Computed values

G₀W₀@HSE06 gives tetradymite-type Sb$_2$Te$_2$Se (start: HSE06) a lowest direct QP gap from one-shot GW starting from HSE06 of 0.29 eV and a G0W0 offset of the lowest direct gap above the band gap (HSE06 starting point) of 0.00 eV. In experiments on it, the band gap is 0.34 eV (296 K, optical transmission).
r²SCAN+rVV10 predicts that CdIn2GeAs4 (I-42m) has a volume per atom of 26.5 Å3/atom.
the study of doping limits (r²SCAN, against HSE06's band edges) predicts that trigonal SrMg$_2$Sb$_2$ (P-3m1, no. 164) has an n-type dopability limit below the conduction-band minimum (CBM) of -0.34 eV and a p-type doping limit relative to the valence band maximum of -0.29 eV.
r²SCAN gives cubic Zr$_7$NbPd$_{16}$Ga$_8$ (Fm-3m, no. 225) a magnetization M of 0.00 Bohr magnetons per atom.